At the DFT-HSE06 level, tetragonal ordered InP₀.₅As₀.₅ in P4̄m2, tetragonal (under 2 GPa pressure) shows a computed band gap Eg of 1.14 eV.
At the DFT-PBE level, Bi2AlFeO6 in Cm (on the lattice of Bi2RuFeO6) (remark: doubtful) shows an electronic DOS in a window of about ±0.2 eV centered on the Fermi energy of 0.161 states/eV per atom and a spin polarisation in the vicinity of the Fermi level of -59.38 %.
At the MACE-MPA-0 (machine-learned potential) level, tetragonal GaTaO₄ in I4₁/amd, tetragonal shows a formation enthalpy of -2.50 eV per atom.
At the DFT-PBEsol level, monoclinic K₂Ge₂Br₃I₃ in Cm, monoclinic shows a density of 3.738 g/cm³, an average nearest-neighbor distance of 2.826 Å, a cell length a of 8.126 Å, a b-axis lattice constant of 8.065 Å, a unit-cell edge length c of 11.47 Å and an angle β between the conventional lattice vectors a and c of 93.76 °.
According to WC, an ultrathin sheet of MoReS₄ (biaxially strained in plane by +3%) has an electronic DOS in a window of about ±0.2 eV centered on the Fermi energy of 0.560 states/eV per atom.
At the DFT-PBEsol level, cubic GdLaPd₄ in F4̄3m, cubic (+2% biaxial strain in (001), no Poisson relaxation) shows a total magnetic moment per atom of 1.17 μ_B/atom.
According to HSE06@PBE, Sb2AsPO10 in C2 has a computed direct band gap of 3.828 eV.
At the DFT (LDA) level, cubic NaIn₃ in Pm3̄m, cubic (remark: doubtful: the k-mesh, or the interpolation on it, may be too coarse) shows an electronic DOS in a window of about ±0.2 eV centered on the Fermi energy of 0.494 states/eV per atom.
At the PET-MAD-S 1.6+D3(BJ) (machine-learned potential) level, rhombohedral Hf₃Si₃N₈ in R3, rhombohedral (uniaxial strain ε = +0.75% along [0001]) shows a volume of 11.5 Å^3/atom.
At the PET-OMat-S (machine-learned potential) level, TaNb3As2P2 in Cm (-0.8% uniaxial strain along [010]) shows a volume of 16.9 Å^3/atom.
According to DFT-PBE, tetragonal Fe₂Co₃Ag₃ in P4mm, tetragonal (uniaxial strain ε = -1.2% along [100]) has a total magnetic moment per atom of 1.32 μ_B/atom.
According to DFT-PBEsol, orthorhombic ordered Zr₀.₁₂₅Ti₀.₈₇₅Si in Pmmm, orthorhombic (uniaxial strain ε = +1% along [100]) (remark: doubtful) has a strain energy of 0.611 meV per atom.
At the DFT-PBE level, monoclinic Ge₂SiN₄ in P2₁/m, monoclinic (uniaxial strain ε = +2% along [001]) shows a strain energy of 3.446 meV per atom and a uniaxial stress (+ tensile, − compressive) of 4.709 GPa.
According to DFT-PBEsol, MgCdSe2 in R-3m has a G_Hill of 36.51 GPa, an isotropic Young's modulus in the Voigt–Reuss–Hill (VRH) scheme of 92.95 GPa, a second-order elastic constant C11 of 118.0 GPa, a second-order elastic constant C12 of 41.47 GPa and a second-order elastic constant C13 of 45.38 GPa.
At the DFT-r2SCAN level, tetragonal Mn₃CuN in P4̄m2, tetragonal (remark: doubtful: it includes the strain energy of another functional's geometry) shows a formation enthalpy of -0.32 eV per atom.
According to GW (G0W0 from PBEsol), cubic PbCl₂ in Fm3̄m, cubic (uniaxial strain ε = +3% along [110]) has a computed direct band gap of 4.986 eV. As measured, PbCl2 (Pnma) has a band gap of 4.86 eV (probably a direct gap, at an unstated temperature, from optical spectra, on microcrystals embedded in NaCl).
At the DFT-PBEsol level, trigonal SnSi₂Ge₃ in P3m1, trigonal (uniaxial strain ε = -1.5% along [11̄00]) shows a strain averaged over the two transverse directions of 0.323 %.
According to MACE-MPA-0 (machine-learned potential), tetragonal Fe₂Co₂Pd in I4mm, tetragonal (remark: doubtful: it relaxed to a cell whose proportions differ from the given one's by over 8%) has a lowest q = 0 optical phonon frequency ν_opt (minus sign if imaginary) of 116.8 cm⁻¹.
According to DFT (LDA), trigonal GeZnO₂ in P3m1, trigonal has a volume of 13.8 Å^3/atom.
According to PBE+D3(BJ), BeBrCl in Pbam has a cell length a of 5.395 Å, a b-axis lattice constant of 10.23 Å, a unit-cell edge length c of 5.337 Å, a density of 2.805 g/cm³, an average nearest-neighbor distance of 2.081 Å and a minimum distance from Br to its nearest neighbors of 2.188 Å.
At the DFT-PBEsol level, orthorhombic BaInO₂I in Cmcm, orthorhombic shows a G_Hill of 16.73 GPa, an isotropic Young's modulus in the Voigt–Reuss–Hill (VRH) scheme of 43.13 GPa, a Poisson's ratio (Hill) of 0.289, a vL (polycrystal) of 3.223 km s⁻¹ and a polycrystalline shear wave velocity of 1.756 km s⁻¹.
At the DFT-PBE level, tetragonal WO₃ in P4̄2₁m, tetragonal shows an energy relative to the P4/ncc phase of -4.57 meV per atom.
At the LDA (VWN) level, trigonal NbMoS₃Se in P3m1, trigonal (under 1.5 GPa pressure) shows an electronic DOS in a window of about ±0.4 eV centered on the Fermi energy of 0.363 states/eV per atom.
At the DFT-r2SCAN level, an ultrathin sheet of Hf₃S₄Se₂ (biaxially strained in plane by -1.5%) shows a mh* (harmonic average over directions) of 0.229 m_e, a strain energy of 6.082 meV per atom and a mean normal membrane stress (tension positive) of -1.623 N/m.
At the PET-OMAD-S (machine-learned potential) level, hexagonal ScNbB₄ in P6/mmm, hexagonal shows a formation enthalpy of -0.92 eV per atom.
At the DFT-PBEsol level, rhombohedral AlVGe₂ in R3m, rhombohedral (under 5 GPa pressure) shows a ΔV/V0 of -5.646 %.
According to DFT-PBE, trigonal ordered Ge₀.₅Si₀.₅C in P3m1, trigonal ((112̄0) in-plane biaxial strain of +3.6%) has a strain energy of 41.97 meV per atom and a half-trace of the in-plane stress tensor (compression negative) of 15.29 GPa.
According to DFT (LDA), cubic GeSe has a G_Hill of 53.78 GPa, an isotropic Young's modulus in the Voigt–Reuss–Hill (VRH) scheme of 128.5 GPa, a second-order elastic constant C11 of 196.0 GPa, a second-order elastic constant C12 of 7.22 GPa, a second-order elastic constant C44 of 36.22 GPa and a Poisson's ratio (Hill) of 0.195.
According to DFT-PBEsol, hexagonal MgZn₂O₃ in P6₃mc, hexagonal (uniaxial strain ε = +0.8% along [11̄00]) has a cell length a of 3.273 Å, a unit-cell edge length c of 15.46 Å, a density of 4.729 g/cm³, an average nearest-neighbor distance of 1.975 Å, a minimum distance from Zn to its nearest neighbors of 1.978 Å and a maximum first-shell Zn–neighbour separation r_max of 1.987 Å.
According to rigid-ion Morse (force field), tetragonal Ba₂ZrTiO₆ in P4mm, tetragonal (+3% biaxial strain in (110), no Poisson relaxation) (remark: doubtful) has a strain energy of 29.21 meV per atom and a half-trace of the in-plane stress tensor (compression negative) of 10.44 GPa.
At the DFT-PBE level, Zr2Sn2S7Se in P3m1 (at 1 GPa) shows a mh* (harmonic average over directions) of 0.276 m_e.
At the SevenNet-0 (machine-learned potential) level, tetragonal HfGeO₄ in P4/nbm, tetragonal (remark: without LO-TO splitting) shows a maximum zone-center phonon frequency (no LO-TO splitting) of 768 cm⁻¹.